Computed values

Compound & Symmetry & Method & Volume [Å3/atom] & experiment \\
\hline
triclinic C$_6$H$_{10}$MnN$_8$O & #2 & r2SCAN+rVV10 & 10 & volume = 10.19 Å³/atom (100 K, diffraction) \\
monoclinic Zn$_4$Ag$_7$Ca$_3$ & #12 & r2SCAN & 20 & - \\
triclinic CuSrH$_2$F$_8$ & #2 & r2SCAN & 12 & - \\
orthorhombic PuAgO$_4$ & #65 & r2SCAN & 14 & - \\
TiWMnFe & F-43m & r2SCAN & 13 & - \\
In2S3 & I41md & r2SCAN+rVV10 & 30 & In2S3 (R-3c): volume = 21.83 Å³/atom (diffraction) \\
tetragonal PbAu$_2$Ca$_2$ & #127 & r2SCAN & 25 & volume = 24.72 Å³/atom (293 K, diffraction) \\
monoclinic Au$_4$Cu$_2$Pd$_3$ & #12 & r2SCAN & 15 & - \\
Ti5Fe4Sb4 & R3m & r2SCAN & 17 & - \\
La4PtZn3 & P4/mmm & r2SCAN & 26 & - \\
cubic Ru$_2$MgSb & #225 & r2SCAN & 15 & - \\
K6MoBr12 & R-3 & r2SCAN+rVV10 & 42 & - \\
triclinic C$_{16}$H$_{16}$N$_4$O$_6$S$_2$ & #2 & r2SCAN+rVV10 & 10 & volume = 10.17 Å³/atom (293 K, diffraction) \\
CoIr2 & Immm & r2SCAN & 13 & - \\
Ca3LaSn2 & Pmc21 & r2SCAN & 33 & - \\
Po3Br & P-1 & r2SCAN+rVV10 & 36 & - \\